Simulation summary

Task: estimate the DFT-PBEsol result for the (11-20) surface of CuPt-ordered In2PAs [R3m] (10.6 Å film).
Answer: ionization potential (IP) 5.01 eV

Task: estimate the HSEsol result for the (11-20) surface plane of rhombohedral ScTlSe2 [R-3m] (d_slab = 7.8 Å).
Answer: calculated energy gap 1.82 eV

Task: estimate the DFT-r2SCAN result for an In atom occupying an Au lattice site (next to 6 Ga and 3 Zn) in trigonal AuZnGa [P31m] (1 out of 9).
Answer: a-axis length 7.274 Å, c-axis length 3.353 Å, average bond length at the dopant site (9 nearest neighbors) 2.801 Å and ΔV_atom/V_atom 2.433 %

Task: estimate the DFT-PBE result for neutral C in an interstitial position in C14 zirconium dialuminide [P63/mmc] (supercell of 36 atoms, under aluminum-rich conditions).
Answer: E_f 1.78 eV

Q: What does SevenNet-l3i5 (machine-learned potential) give for monoclinic HfVS4 [P2/m] (remark: doubtful: it includes the strain energy of another functional's geometry)?
A: The formation energy per atom is -1.13 eV atom⁻¹.

Task: estimate the AM05 result for the (111) surface of W [Im-3m] (21.1 Å film).
Answer: calculated energy gap 0.00 eV
When bulk W (Im-3m) is measured, the band gap is 0 eV (a metal, no gap).

Q: What does r2SCAN+D3(BJ) give for an In atom occupying a Sn lattice site in trigonal TiSn2Se6 [P-3m1] (12.5% In substitution)?
A: The a-axis length is 3.737 Å, the c-axis length is 18.57 Å, the average bond length at the dopant site (6 nearest neighbors) is 2.721 Å and the ΔV_atom/V_atom is 0.120 %.

Q: What does DFT (LDA) give for a 2D form of trigonal TiSTe [P3m1] (1-layer)?
A: The density of states N(E) averaged over approximately EF ± 0.2 eV is 0.466 states/eV per atom.

Q: What does DFT-PBE give for the (10-10) surface plane of hexagonal LiAg [P63/mmc] (d_slab = 10.2 Å)?
A: The E_surf is 0.66 J/m².

Q: What does DFT (LDA) give for a Ga atom occupying a Nb lattice site in a sheet of NbMoSe4 (16.7% Ga substitution) (remark: doubtful)?
A: The density of states N(E) averaged over approximately EF ± 0.4 eV is 0.488 states/eV per atom.

Q: What does PBE+D3(BJ) give for 1T-hafnium(IV) selenide?
A: The average volume per atom is 24.2 Å³ per atom.

Q: What does DFT (LDA) give for the (0 1 0) surface plane of orthorhombic lead zirconate titanate 50/50 [Amm2] (d_slab = 4.0 Å) (remark: doubtful: it includes the strain energy of another functional's geometry)?
A: The E_surf is 1.41 J/m².

Q: What does DFT-PBEsol give for the (11-20) surface plane of trigonal GaAlNAs [P3m1] (d_slab = 5.3 Å)?
A: The E_surf is 0.46 J/m².

Task: estimate the PBE+D3 result for a neutral O vacancy (site 3 of 3) in MgZn2O3 [Cmc21] (24-atom cell, from the pure elements) (remark: doubtful: it includes the strain energy of another functional's geometry).
Answer: E_f 4.26 eV

Task: estimate the DFT (LDA) result for a sheet of AlIn3Se4 [P1] (1 layer).
Answer: electron affinity (EA) 3.93 eV

Task: estimate the DFT-PBEsol result for a Sb atom occupying a Zn lattice site (next to 3 S and 1 Se) in rhombohedral ordered ZnS0.5Se0.5 [R3m] (1 out of 14).
Answer: a-axis length 3.941 Å, c-axis length 19.16 Å, average bond length at the dopant site (4 nearest neighbors) 2.769 Å and ΔV_atom/V_atom 3.284 %

Task: estimate the DFT-PBEsol result for a neutral Ta-site vacancy in hexagonal tantalum diboride (24-site supercell).
Answer: density of states N(E) averaged over approximately EF ± 0.4 eV 0.220 states/eV per atom

Task: estimate the DFT-PBEsol result for monoclinic ordered LaIn0.5Ga5.5 [Cm].
Answer: mean In–neighbor distance (5 nearest neighbors) 2.856 Å and mean Ga–neighbor distance (5 nearest neighbors) 2.658 Å

Task: estimate the DFT-PBEsol result for monoclinic Ga2GeSiO7 [Cm].
Answer: average ε∞ 3.696 and long-wavelength index of refraction (isotropic average) 1.923

Task: estimate the DFT-PBEsol result for monoclinic NaGaSi2O6 [C2/c].
Answer: me* 0.41 m0

Task: estimate the HSE06@PBE result for orthorhombic HfZrO3Te [Pmm2].
Answer: calculated energy gap 1.13 eV

Q: What does HSE06@PBE give for the (1 1 0) surface plane of cubic caesium hexafluorosilicate [Fm-3m] (d_slab = 6.3 Å)?
A: The calculated energy gap is 8.40 eV.

Q: What does optB86b-vdW give for the (1 1 0) surface plane of cubic PaSO [F-43m] (d_slab = 10.5 Å)?
A: The density of states N(E) averaged over approximately EF ± 0.2 eV is 2.044 states/eV per atom.

Task: estimate the DFT-r2SCAN result for orthorhombic TiMo [Cmmm].
Answer: density of states N(E) averaged over approximately EF ± 0.2 eV 1.040 states/eV per atom and Fermi velocity averaged over the Fermi surface 4.941 10⁵ m/s